Ac2O3 [P-3m1] (at 8 GPa) was studied in hybrid DFT (HSE06), where its calculated minimum vertical band gap equals 5.287 eV. Ag4Ge2S4TeSe [No. 8] was studied in optB86b-vdW, where its calculated electronic band gap equals 0.44 eV. Al2MgSe4 [No. 166] was studied in rVV10, where its calculated electronic band gap equals 0.85 eV. RhBa4AsBr2 [No. 10] was studied in r2SCAN+D3(BJ), where its CBM effective mass equals 0.52 mₑ. Within PBEsol+D3, Al3GaAs3Sb [No. 8] (-1.5% (100) biaxial strain, out-of-plane dimension fixed) is found to have a calculated electronic band gap of 0.74 eV. Within DFT (PBEsol), open-framework Si (Si24) [Cmcm] is found to have a V/N of 21.6 Å³ per atom. Experimentally, Si (Fd-3m) has a volume of 20.02 Å³/atom (298 K, diffraction). Ni2BaSi2 [No. 12] was studied in OFR2 (remark: doubtful: it includes the strain energy of another functional's geometry), where its E_form equals -0.59 eV per atom. K4HCl2Br [P2/m] was studied in PET-OMAD-S+D3(BJ) (machine-learned potential), where its E_form equals -1.60 eV per atom. Within DFT (PBEsol), SnLu2MgO6 [No. 148] is found to have a bulk modulus K of 119 GPa. Within Stillinger-Weber (force field), CdZn4Se2Te3 [R3m] (+2% uniaxial strain along [1-100]) is found to have an E_strain of 2.242 meV atom⁻¹ and a uniaxial stress (+ tensile, − compressive) of 1.325 GPa. Within hybrid DFT (HSE06), Ni3Nb2Mg [No. 123] is found to have a bulk modulus K of 155 GPa. SnPb7Se8 [No. 225] (lattice parameters set to Pb7SnS8 values) was studied in DFT (PBEsol), where its calculated electronic band gap equals 0.00 eV.